Simulation summary

Calculations on Cu₇Si in Fm3̄m (-0.5% uniaxial strain along [110]) with hybrid DFT (HSE06) yield a mean atomic volume of 12 Å^3/atom.

Calculations on Mg₂SiO₄ in Cmc2₁ with SevenNet-l3i5 (machine-learned potential) yield a mean atomic volume of 9 Å^3/atom. When Mg2SiO4 (Pnma) is measured, the volume is 10.37 Å³/atom (295 K, diffraction).

With PET-MAD-S 1.6 (machine-learned potential), we obtain for Al3AsSb2 in P-3m1 a mean atomic volume of 22 Å^3/atom.

Calculations on zinc-blende AlAs in F4̄3m (+0.5% biaxial strain in the (111) plane) with DD-r2SCANH yield a theoretical direct band gap of 3.023 eV. In experiments on unstrained AlAs (F-43m), the smallest direct gap is 3.0 eV (approximate).

With WC, we obtain for Cu₆RhPt in P4/mmm a density of states within about 0.2 eV of the Fermi energy of 0.695 states/eV per atom.

Calculations on MgCdPd3Si in R3m with hybrid DFT (HSE06) yield a density of states within about 0.4 eV of the Fermi energy of 0.212 states/eV per atom and a highest Gamma-point phonon wavenumber of the calculated cell of 419.5 cm-1.

With DFT (r2SCAN), we obtain for V₂ZrB₂ in I4/mmm a mean atomic volume of 12 Å^3/atom.

Calculations on ZnTe in P6₄22 (-1.2% biaxial strain in the (11-20) plane) with BEEF-vdW yield a mean atomic volume of 27 Å^3/atom. Measurements on unstrained ZnTe (F-43m) find a volume of 28.22 Å³/atom (diffraction).

With r2SCAN+D3(BJ), we obtain for TaAs in P6̄2m a density of states within about 0.2 eV of the Fermi energy of 0.389 states/eV per atom.

Calculations on ZnCd₆S₇ in R3m with DFT (r2SCAN) yield a unit-cell parameter a of 4.100 Å, a length of lattice vector c of 70.75 Å, a ρ_calc of 4.663 g cm⁻³ and a mean NN distance of 2.497 Å.

With DFT (LDA), we obtain for Pd₃Na₂O₄ in Immm (+2% uniaxial strain along [001]) a theoretical direct band gap of 0.257 eV.

With MS-PBEl, we obtain for Bi₂Mg₄O in I4/mmm a formation energy of -0.9 eV atom⁻¹.